Computed values

LaTi₂Ni in P4/mmm by PET-OMat-S (machine-learned potential) (remark: without LO-TO splitting) => top zone-centre optical mode 224 cm^-1
Li₃PS₄ in I4̄2m, at the lattice parameters of Li₃PSe₄ by r2SCAN meta-GGA (remark: without LO-TO splitting) => top zone-centre optical mode 504 cm^-1
KO in P6̄2m by r2SCAN meta-GGA (remark: without LO-TO splitting) => top zone-centre optical mode 856 cm^-1 [lab value: KO (Cmce): highest zone-centre phonon = 762 cm⁻¹ (powder, Raman)]
Cu₂SiSe₃ in Imm2, pressurized to 1 GPa by r2SCAN meta-GGA (remark: without LO-TO splitting) => top zone-centre optical mode 434 cm^-1